Calculated properties

Crystal; Space group; Functional; Volume [Å³ per atom]; measured
HfO2; Pca21; PBEsol; 11; HfO2 (P21/c): volume = 11.53 Å³/atom (diffraction)